{"compound": "Cr2PAs", "space_group": "Pmn21", "method": "MACE-MPA-0 (machine-learned potential)", "atomic volume [Å³/atom]": 13.4}
{"compound": "orthorhombic Sr₄Fe₄O₁₁", "space_group": "Cmmm", "system": "uniaxially strained by -1% along [001]", "measured": "unstrained Sr4Fe4O11 (Cmmm): volume 12.17 Å³/atom (diffraction)", "method": "DFT-PBEsol", "atomic volume [Å³/atom]": 11.5}